{"compound": "digallium pentatelluride", "space_group": "I4/m, tetragonal", "method": "r2SCAN", "volume [Å³/atom]": 32.8}
{"compound": "TaIr5", "space_group": "Cmmm", "system": "-0.75% biaxial strain in the (001) plane", "method": "PBEsol", "volume [Å³/atom]": 14.4}
{"compound": "Cu2HgSnTe2Se2", "space_group": "Fmm2, orthorhombic", "method": "r2SCAN+SOC", "volume [Å³/atom]": 27.4}
{"compound": "Ba2CuAu", "space_group": "P63/mmc, hexagonal", "method": "PET-OMAD-S (machine-learned potential)", "volume [Å³/atom]": 36.5}
{"compound": "titanium disulphide", "space_group": "P63mc, hexagonal", "system": "biaxially strained by +2.4% in the (0001) plane", "measured": "unstrained TiS2 (C2/m): volume 39.12 Å³/atom (diffraction)", "method": "LDA", "volume [Å³/atom]": 18.4}
{"compound": "BiSbF6", "space_group": "Amm2, orthorhombic", "method": "r2SCAN", "volume [Å³/atom]": 13.9}
{"compound": "BaCu2P4", "space_group": "I4/mmm, tetragonal", "method": "r2SCAN", "volume [Å³/atom]": 19.0}
{"compound": "InSbF6", "space_group": "C2/m", "method": "SevenNet-l3i5+D3(BJ) (machine-learned potential)", "volume [Å³/atom]": 17.9}